DFT results

Calculations on TiTaCo$_6$ [P4/mmm, No. 123] (biaxially strained by +3% in the (100) plane) with DFT (LDA) yield a net magnetization of 0.14 μB per atom.
With DFT (r2SCAN), we obtain for hexagonal tantalum diboride a volumetric mass density of 12.26 g/cm3, a mean distance to the closest neighbouring atom of 2.002 Å, an a of 3.092 Å, a c-axis lattice parameter of 3.314 Å and a mean bond length between the Ta site and its 12 nearest neighbours of 2.435 Å. Experimentally, it has a density of 12.54 g/cm³ (hexagonal, theoretical density from lattice) and a = 3.067 Å (polycrystal, X-ray diffraction).
Calculations on corundum vanadium trioxide [R$\bar{3}$c, No. 167] with rSCAN yield a net magnetization of 0.51 μB per atom.
Calculations on MnFePtNi9 [Amm2] (+2.4% biaxial strain in the (001) plane) with DFT-PBEsol (remark: doubtful) yield a net magnetization of 1.01 μB per atom.
Calculations on Al$_4$PN$_3$ [P$\bar{4}$3m, No. 215] with DFT-PBE yield a bulk elastic modulus of 149 GPa.
With HSE06@PBE, we obtain for Li2GeTeO6 [R3] (-1% biaxial strain in the (11-20) plane) a theoretical E$_g$^dir of 3.386 eV. Experimentally, unstrained Li2GeTeO6 (R3) has a band gap of 4.65 eV (powder, diffuse reflectance).
Calculations on Ga$_2$B$_2$N$_3$P [Amm2, No. 38] with HSE06@PBE yield a theoretical E$_g$^dir of 1.578 eV.
With MACE-MPA-0 (machine-learned potential), we obtain for Y2InGaS6 [P-6m2] a volume of 24.1 Å^3/atom.